We ran DFT (LDA) on a Nb1 Se4 V1(100) slab (space group Cmmm, #65) (13.0 Å film) (remark: doubtful) and found that its work function is 5.04 eV.
We ran DFT-PBE on an Al2 N5 Sc3(100) slab (space group C2/m, #12) (3.5 Å film) and found that its calculated smallest direct gap is 0.896 eV.
When the (100) surface of HfZrO4 (HZO) (space group Cmmm, #65) (13.7 Å film) is calculated with AM05, the ionization potential is 7.18 eV.
We ran DFT-PBEsol on B6 Co21 Mn2 (space group Fm-3m, #225) and found that its density of states within about 0.4 eV of the Fermi level is 1.138 states/eV per atom, its spin polarisation near the Fermi level is -31.22 % and its largest spin moment on one atom is 2.447 μB.
We ran PBE+D3(BJ) on the point defect Pb_Al (next to 4 As) in Al4 As3 P1 (space group Pmm2, #25) (1 in 16) (remark: doubtful: it includes the strain energy of another functional's geometry) and found that its substitution energy is 2.20 eV.
As measured, Co1 Fe1 Ni1 (alloy, Fm-3m) has a bulk modulus of 177 GPa (from single-crystal sound velocities). We ran SevenNet-0 (machine-learned potential) on Co1 Fe1 Ni1 (space group I4mm, #107) (remark: doubtful: it relaxed to a cell whose proportions differ from the given one's by over 8%) and found that its bulk modulus is 57 GPa.
When a free-standing 2D crystal of AgAlCl4 (silver tetrachloroaluminate) (space group C2/m, #12) (4 layers) is calculated with HSE06@PBE, the calculated band gap is 4.51 eV.
When the point defect Cd_Na (site 2 of 2) in Bi1 Na2 O6 Sb1 (space group R3, #146) (1 in 8) is calculated with MACE-MPA-0 (machine-learned potential), the substitution energy is 0.83 eV.
When L10 NiFe (space group P4/mmm, #123) is calculated with PET-OMat-S (machine-learned potential), the energy of formation is -0.06 eV per atom.
We ran r2SCAN+rVV10 on the (001) surface of MoO2 (molybdenum dioxide) (space group Fd-3m, #227) (8.1 Å film) and found that its electron affinity is 4.16 eV.
We ran DFT-PBEsol on an Al2 As1 P1(11-20) slab (space group P3m1, #156) (15.7 Å film) and found that its mean distance to the nearest neighbour is 2.375 Å, its distance between the film's outermost nuclei is 14.42 Å and its shortest distance between two atoms is 2.305 Å.
When the point defect P_C in C1 Hf1 Ti1 (space group R3m, #160) (under +0.5% of biaxial strain in the (0001) plane, 8.33% P) is calculated with DFT-PBE, the lattice constant a is 3.215 Å, the lattice constant c is 15.13 Å, the mean distance from the doped site to its 6 nearest neighbours is 2.424 Å and the change in volume per atom is 0.716 %.
When a neutral N vacancy (site 7 of 8) in ScB7N8 (space group Cm) (48-atom cell) is calculated with PBE+D2, the calculated gap between filled and empty levels is 0.000 eV.
We ran DFT (LDA) on the (110) surface of B2 IrAl (space group Pm-3m) (8.4 Å film) and found that its surface energy is 2.24 J/m².
When the neutral point defect Ge_Si in C2 Ge1 Si1 (space group P-4m2, #115) (32-atom cell, from the pure elements) is calculated with revTPSS (remark: doubtful: it includes the strain energy of another functional's geometry), the defect formation energy is 1.19 eV.
When the neutral point defect V_Si (next to 3 Mo, 5 Si and 2 W) in Mo1 Si4 W1 (space group C2/m, #12) (36-atom cell, from the pure elements) is calculated with PET-OMat-S (machine-learned potential), the defect formation energy is 2.06 eV.
We ran DFT-r2SCAN on Ca2 Mn2 O8 Ti1 (space group C2/m, #12) (remark: doubtful) and found that its mean electron mass is 2.13 electron masses.
We ran r2SCAN+D4 on Ag1 In3 Na2 S6 (space group C2/m, #12) and found that its calculated band gap is 1.27 eV.
When the point defect Hf_Th in Th3 Y1 (space group Pm-3m, #221) (1 in 24) is calculated with DFT-PBEsol, the density of states within about 0.4 eV of the Fermi level is 1.561 states/eV per atom.
Experimentally, bulk Ag (phase not stated) has a band gap of 0 eV (a metal, no gap). When the (0001) surface of Ag (silver) (space group R-3m, #166) (21.3 Å film) is calculated with r2SCAN+D4, the calculated band gap is 0.00 eV.
We ran DFT-PBEsol on an As1 Nb1 P1 Ta1(010) slab (space group Imm2, #44) (5.1 Å film) and found that its density of states within about 0.2 eV of the Fermi level is 0.960 states/eV per atom.
We ran DFT (LDA) on the neutral point defect V_Ti in normal spinel magnesium orthotitanate (28-atom cell) and found that its calculated widest gap near the Fermi level is 2.512 eV and its calculated gap between filled and empty levels is 0.000 eV.
We ran DFT (LDA) on a (100) thin film of Ir1 O4 Ti1 (about 10 Å thick ({110} on the underlying tetragonal axes)) and found that its calculated band gap is 0.00 eV.
When S1 Se2 Te1 Zr2 (space group Pm, #6) is calculated with PBE+D3(BJ), the lattice constant a is 6.241 Å, the lattice constant b is 3.734 Å, the lattice constant c is 6.486 Å, the density is 5.493 g/cm³, the mean distance to the nearest neighbour is 2.651 Å and the β of the conventional cell is 90.64 °.